Simulation summary

Q: What does rev-vdW-DF2 give for CdPbCl4 in P2/m, No. 10?
A: The electron effective mass is 0.69 m_e.

Q: What does PW91 give for CaPbZr2O6 in P4/mmm?
A: The calculated band gap is 2.79 eV.

Task: estimate the PBE+U result for VTlRb2O4 in P21/m, No. 11.
Answer: magnetic moment 0.00 μB/atom

Task: estimate the PBEsol result for a 2D sheet of GeSe (germanium selenide) (+1% biaxial strain in its plane).
Answer: energy relative to the unstrained cell 1.361 meV/atom and mean in-plane stress, positive in tension 0.673 N/m

Q: What does r2SCAN give for Si4GeSn3 in Cm, No. 8?
A: The lattice constant a is 13.94 Å, the lattice constant b is 4.138 Å, the lattice constant c is 7.201 Å, the density is 4.390 g/cm³, the mean distance to the nearest neighbour is 2.498 Å and the β of the conventional cell is 99.84 °.

Q: What does PBEsol give for w-boron nitride (+0.5% biaxial strain in the (10-10) plane)?
A: The static dielectric constant is 6.9.
When unstrained BN (hexagonal, P63/mmc) is measured, the static permittivity is 4 (ceramic, 298 K, at 1 MHz).

Task: estimate the PBEsol result for Zn2SSe in P3m1, No. 156 (+4.5% biaxial strain in the (0001) plane, other dimensions held).
Answer: mean distance to the nearest neighbour 2.413 Å, shortest distance from S to its first shell of neighbours 2.356 Å and longest distance from S to its first shell of neighbours 2.447 Å

Task: estimate the PBEsol result for cubic perovskite lead metastannate.
Answer: electron effective mass 0.24 m_e

Q: What does LDA give for GeSi3O8 in Cmmm, No. 65 (+0.8% biaxial strain in the (001) plane)?
A: The volume is 8.2 Å³/atom.

Q: What does PBE+D3(BJ) give for CdCl2 (cadmium chloride) in R-3m, No. 166 (+2% biaxial strain in the (0001) plane)?
A: The lattice constant a is 3.934 Å, the lattice constant c is 17.22 Å, the density is 3.957 g/cm³, the mean distance to the nearest neighbour is 2.668 Å, the shortest distance from Cd to its first shell of neighbours is 2.668 Å and the longest distance from Cd to its first shell of neighbours is 2.668 Å.
In experiments on unstrained CdCl2 (C19, R-3m), the density is 4.049 g/cm³. In experiments on unstrained CdCl2 (CdCl2 type, R-3m), a = 3.845, c = 17.457 Å.

Q: What does WC give for rock-salt AgBr in Fm-3m (-1% biaxial strain in the (111) plane)?
A: The electron effective mass is 0.18 m_e.
Measurements on unstrained AgBr (Fm-3m) find an electron mass of 0.215 m_e.

Q: What does PBEsol give for ZnGeN2 (zinc germanium nitride) in P21/c, No. 14 (-0.75% biaxial strain in the (001) plane)?
A: The lattice constant a is 5.441 Å, the lattice constant b is 6.334 Å, the lattice constant c is 5.515 Å, the density is 5.802 g/cm³, the mean distance to the nearest neighbour is 1.894 Å and the shortest distance from Zn to its first shell of neighbours is 1.968 Å.

Task: estimate the PBEsol result for hexagonal lithium peroxide.
Answer: calculated smallest direct gap 2.124 eV
Measurements on LiO (P63/mmc) find an optical gap of 3.0 eV (powder, 295 K, UV/Vis diffuse reflectance).

Q: What does PBEsol give for Sn2ZrAg2Sr in R3m, No. 160 (-1.6% biaxial strain in the (0001) plane)?
A: The density of states within about 0.2 eV of the Fermi level is 0.206 states/eV per atom, the energy relative to the unstrained cell is 5.292 meV/atom and the mean in-plane stress, positive in tension is -2.147 GPa.

Q: What does r2SCAN give for Pd2Ag3LiH4 in Amm2, No. 38 (+2% uniaxial strain along [100])?
A: The volume is 11.3 Å³/atom.

Q: What does PBE give for In2CuTe4 in I-4, No. 82 (remark: doubtful: it includes the strain energy of another functional's geometry)?
A: The formation energy is -0.21 eV/atom.

Q: What does r²SCAN+D3(BJ) give for YBr (yttrium monobromide) in P-3m1, No. 164 (on the lattice of YI) (remark: without LO-TO splitting)?
A: The highest zone-center phonon is 209 cm-1.

Q: What does PBEsol give for AlIn2Y2N5 in R-3m, No. 166?
A: The hole mass (harmonic mean over directions) is 0.622 m_e.

Task: estimate the PBEsol result for NiCoB in Fmmm, No. 69 (-2.4% biaxial strain in the (100) plane).
Answer: volume 8.2 Å³/atom

Q: What does PBE give for NiMn3As8 in P2/m, No. 10?
A: The largest spin moment on one atom is 1.080 μB.

Q: What does PBEsol give for Al4PAs2Sb in Pm, No. 6 (-2.25% biaxial strain in the (010) plane) (remark: without LO-TO splitting)?
A: The highest zone-center phonon is 432 cm-1.

Q: What does PBE give for RuZnP2 in R3m, No. 160 (+2.4% biaxial strain in the (0001) plane, other dimensions held)?
A: The density of states within about 0.2 eV of the Fermi level is 0.797 states/eV per atom and the mean Fermi velocity is 3.393 10⁵ m/s.

Q: What does PET-OMat-S (machine-learned potential) give for a sheet of AlBSb2?
A: The lowest optical phonon at the zone centre (negative if imaginary) is -99.57 cm⁻¹.

Q: What does HSEsol give for a 2D sheet of As4Se4BrClI2 (+1.5% uniaxial strain along a shortest lattice vector)?
A: The ionization potential is 5.91 eV.